DFT results

1. GeMo2N8Si3 [P3m1]: HSE06 hybrid DFT computed smallest valence-to-conduction band separation at the same k-point 2.08 eV
2. FLiMo2S4 [P3m1]: HSE06 hybrid DFT computed smallest valence-to-conduction band separation at the same k-point 1.59 eV
3. AlF6Li2Na [R3]: r2SCAN meta-GGA computed smallest valence-to-conduction band separation at the same k-point 8.77 eV
4. ZnCN2 (zinc cyanamide) [I-42d]: r2SCAN+D4 computed smallest valence-to-conduction band separation at the same k-point 4.28 eV
5. LuOBr [P4/nmm]: HSE06 hybrid DFT computed smallest valence-to-conduction band separation at the same k-point 5.49 eV
6. Au4Br3Cl [Cmm2]: HSE06 hybrid DFT computed smallest valence-to-conduction band separation at the same k-point 2.60 eV
7. AlP (aluminium phosphide) [P42/mnm]: HSE06 hybrid DFT computed smallest valence-to-conduction band separation at the same k-point 2.58 eV [expt.: AlP (F-43m): smallest direct gap = 3.62 eV (experimental value from Madelung's handbook)]
8. BC3N3Sr2 [Cm]: r2SCAN+rVV10 computed smallest valence-to-conduction band separation at the same k-point 0.96 eV